According to PBEsol+DMFT, Zr$_{2}$MoGe$_{2}$ [P4/mbm, tetragonal] (+2% (100) biaxial strain) has a long-time d-shell moment in the paramagnet (maximum over sites) of 0.116 Bohr magnetons, a max. d-shell μ$_{inst}$ of 1.744 Bohr magnetons and a quasiparticle mass enhancement 1/Z of 1.065.
At the HSEsol level, HfMoWN$_{3}$ [Imm2, orthorhombic] shows a calculated band-gap energy of 0.0 eV.
When unstrained ZrSi (phase not stated) is measured, the band gap is 0 eV (metallic, no gap). At the PBEsol level, CrB-type zirconium monosilicide (ε_[001] = -1%, uniaxial) shows a calculated band-gap energy of 0.0 eV.
According to r2SCAN, TiAl$_{7}$ [Fm$\bar{3}$m, cubic] (+1% (001) biaxial strain) has a D$_{calc}$ of 3.066 g/cc, a mean nearest-neighbour (NN) spacing of 2.821 Å, a shortest Al–neighbor distance in the first coordination shell of 2.821 Å, a largest Al–ligand distance in the first coordination shell of 2.849 Å and a strain component in the direction normal to (001) of -1.012 %.
According to HSE06, Pt$_{2}$Zn$_{4}$InSi [P$\bar{6}$m2, hexagonal] has a calculated band-gap energy of 0.0 eV.
According to WC, Nb4W [I4/m] has a DOS within ~0.2 eV of E$_{F}$ of 1.179 states/eV per atom.
At the PET-OMat-S (machine-learned potential) level, Hf2IrPtCu2Al2 [P-4m2] shows a heat of formation of -0.7 eV atom⁻¹.
At the SevenNet-0 (machine-learned potential) level, AuSi4P2 [C2/m] shows a K$_{0}$ of 117 GPa.
At the PBEsol+SOC level, Hf$_{3}$FeCo$_{2}$ [P4/mmm, tetragonal] (remark: doubtful) shows a net spin moment of 0.2 μ_B/atom.
At the HSE06 level, NaHg$_{2}$GaS$_{4}$ [I$\bar{4}$2m, tetragonal] shows a volume per atom of 25 Å3/atom.
According to OFR2, RbPbRhF6 [F-43m] (at 4 GPa) has an electron effective mass m* of 0.89 m_e.
At the PET-OMat-S+D3(BJ) (machine-learned potential) level, HgZn3Se2Te2 [Pmm2] shows a heat of formation of -0.4 eV atom⁻¹.
At the MACE-MPA-0 (machine-learned potential) level, Zr2YSe4 [P2/m] shows a K$_{0}$ of 65 GPa.
According to PBEsol, Pu$_{4}$BiPb$_{3}$ [Pm$\bar{3}$m, cubic] (remark: not the ground state; doubtful) has a heat of formation of 0.0 eV atom⁻¹.
Experimentally, VC (Fm-3m) has a band gap of 0 eV (NaCl type, a metal, no gap). At the HSE06 level, B1 vanadium carbide shows a calculated band-gap energy of 0.0 eV.
At the MVS level, Au$_{2}$SiSe$_{3}$ [Cmc2$_{1}$, orthorhombic] shows a reciprocal of the direction-averaged inverse hole effective mass of 0.820 m_e.
According to r2SCAN, YGe$_{2}$ [I4$_{1}$/amd, tetragonal] (-1% (001) biaxial strain) has a strain component in the direction normal to (001) of 0.723 %.
According to HSE06, HfZr$_{2}$Ni$_{4}$Ge$_{4}$ [Immm, orthorhombic] (uniaxial [100] strain of +1%, laterally clamped) has a calculated band-gap energy of 0.0 eV.
According to r2SCAN, CuTlTe$_{2}$ [I$\bar{4}$2d, tetragonal] (in the unit cell of CuInTe$_{2}$) has a DOS within ~0.2 eV of E$_{F}$ of 0.065 states/eV per atom.
Experimentally, Sn (I41/amd) has a volume of 27.05 Å³/atom (diffraction). According to r2SCAN, hexagonal diamond Sn [P63/mmc] has a volume per atom of 35 Å3/atom.
Experiment gives unstrained MoP (P-6m2) a volume of 14.35 Å³/atom (diffraction). At the PBEsol+SOC level, WC-type molybdenum phosphide (-2% (11$\bar{2}$0) biaxial strain) shows a volume per atom of 14 Å3/atom.
At the HSE06 level, SbFeO$_{3}$ [Pnma, orthorhombic] (remark: not the ground state) shows a maximum spin magnetic moment on a single atom of 4.213 Bohr magnetons.
At the PBEsol level, ordered Ba$_{0.5}$Ca$_{0.5}$TiO$_{3}$ [Amm2, orthorhombic] ((010)-plane biaxial strain: +3%, cell clamped out of plane) shows an electron effective mass m* of 0.88 m_e.
At the HSE06 level, ordered Ga$_{0.25}$Al$_{0.75}$Sb$_{0.25}$As$_{0.75}$ [P3m1, trigonal] shows a calculated smallest direct gap of 0.699 eV.